First-principles data

1. TaNO (#12), Ir(Ta) center (next to 3 N and 3 O), 1 out of 12: HSE computed widest gap near the Fermi level 1.674 eV, computed gap between filled and empty levels 1.674 eV, net spin moment of the cell 2 μB, largest spin moment on one atom 0.767 μB [experiment: undoped TaNO (C2/m): optical gap 2.15 eV (roughly, at an unstated temperature)]